DFT results

palladium sulfide in P6$_{3}$/mmc by r2SCAN meta-GGA -> average volume per atom 16 Å³/atom; vs measured: PdS (P42/m): volume = 17.07 Å³/atom (diffraction)
magnesium sulfide in P3m1 by r2SCAN meta-GGA -> average volume per atom 23 Å³/atom; vs measured: MgS (Fm-3m): volume = 17.61 Å³/atom (diffraction)
C$_{2}$H$_{6}$Zn in P2$_{1}$/c, at 2 gigapascals by HSE06+D3 -> average volume per atom 8 Å³/atom
TiCr$_{2}$Co$_{9}$ in P4/mmm by HSE06 hybrid DFT -> average volume per atom 10 Å³/atom